HSE06@PBE predicts that hexagonal GaBNP (space group P-6m2) ((0001) biaxial strain, ε = +1%) has a theoretical band gap of 1.4 eV.

DFT (PBE) gives rhombohedral AlYO$_3$ (space group R-3c) (applied [0001]–[1-100] shear of +1.12%) a theoretical band gap of 5.0 eV.

TPSS predicts that BaPbPI (space group Pmm2) (at 1 GPa) has a theoretical band gap of 0.2 eV.

DFT (PBE) gives SnSi4 (space group Cm) (-1% biaxial strain in the (010) plane) (remark: doubtful: the k-points may have missed a band edge, or a crossing of bands) a theoretical band gap of 0.3 eV.

HSE06@PBE gives rhombohedral AlInP$_2$ (space group R3m) (cell parameters taken from GaAlP$_2$) a theoretical band gap of 1.8 eV. Experiment gives In0.5Al0.5P (zincblende random alloy, F-43m) a smallest direct gap of 2.6 eV (film, low-temperature optical absorption).

HSE06 hybrid DFT predicts that orthorhombic TaBiSr$_2$O$_6$ (space group Pmm2) (at 6 GPa) has a theoretical band gap of 2.6 eV.

HSE06 hybrid DFT gives rhombohedral GeC (space group R-3m) (at 6 GPa) a theoretical band gap of 0.8 eV.

HSE06@PBE gives monoclinic Sn$_4$NF$_4$Cl (space group Cm) a theoretical band gap of 2.6 eV.